Computed values

* CuMg2AlSe4 [#121]: HSE06 computed energy band gap 2.8 eV
* CuNi2SeO6 [P1]: r2SCAN+U computed minimum direct energy gap 0.74 eV, computed band gap including spin-orbit coupling 0.65 eV
* Tl2SnCl6 [Fm-3m]: r2SCAN, harmonic lowest zone-centre optical mode frequency calculated with r2SCAN (negative if imaginary) -16 cm⁻¹, highest q = 0 phonon frequency from the analytic part of the r2SCAN dynamical matrix 313 cm⁻¹, r2SCAN minimum phonon frequency ω_min over cell-doubling modes (< 0 if imaginary) -12 cm⁻¹, largest imaginary phonon frequency (r2SCAN, given as negative, 0 if none) -16 cm⁻¹, maximum phonon frequency (r2SCAN) 330 cm⁻¹
* Cr3AlB4 [#47]: r²SCAN bulk modulus K 223 GPa
* Y3Cu5 [#63]: r2SCAN, quasi-harmonic to first order average linear CTE at room temperature (r2SCAN) 16.32 ×10⁻⁶ K⁻¹, linear thermal expansivity α averaged from 300 K to 1000 K using the r2SCAN meta-GGA 16.8 ×10⁻⁶ K⁻¹, Grüneisen γ (300 K, r²SCAN) 1.65, (∂P/∂T)_V at room temperature (r2SCAN) 3.56 MPa/K
* Mg4CdSe5 [#82], temperature: 300: r2SCAN+rVV10 lattice contribution to the c-axis thermal conductivity at room temperature from Boltzmann transport theory at the r2SCAN level 6.47 W m-1 K-1
* KZrSnF7 [#53]: PBE0 computed energy band gap 6.2 eV
* Mn3Co4Ge(105) [#139]: r²SCAN E_vac − EF 4.2 eV
* Sn3Te(210) [#123]: r2SCAN+rVV10 E_vac − EF 4.2 eV
* Nb2VC2 [R-3m], (0001) surface: r²SCAN E_vac − EF 4.6 eV
* InGeTe3 [#148], temperature: 900, bands: hse06, carriers: electrons, doping: 19: phonons at Γ and the response to a field (r2SCAN+rVV10) static dielectric constant used in AMSET 17.9, effective polar optical phonon energy ħω_po 16 meV
* orthorhombic antiperovskite Sr3SiO: r2SCAN+rVV10 E_f -1.5 eV per atom
* Mg2SeS [#115]: r2SCAN's bands fitted to HSE06's (with spin-orbit coupling) E_CBM − E_VBM of the bands used (HSE06+SOC) 3.72 eV
* Sc6RuTe2 [#189]: r²SCAN total magnetic moment per atom 0.0 μ_B/atom
* GdScO3 [Pnma]: Boltzmann equation in r2SCAN (remark: without scattering by spins) highest-to-lowest directional ratio of lattice thermal conductivity κl at room temperature obtained by solving the BTE with r2SCAN force constants 1.18, lowest directional κL at room temperature (r2SCAN, phonon BTE) 3.59 W m-1 K-1, BTE-calculated mean phonon thermal conductivity κph at room temperature using the r²SCAN functional 3.95 W m-1 K-1, isotropically averaged lattice contribution to the thermal conductivity for a crystallite size of 20 nm at room temperature (DFT, r2SCAN) 1.89 W m-1 K-1; vs experimental value: thermal conductivity = 3.5 W/(m K) (350 K, 3-omega)
* TiSCl [#59]: G₀W₀@r2SCAN Fermi-level band narrowing in r2SCAN-based single-shot GW 2 %, occupied band width W_occ (G0W0 starting from r²SCAN) 0.91 eV, Z(EF) from r2SCAN-based G0W0 0.551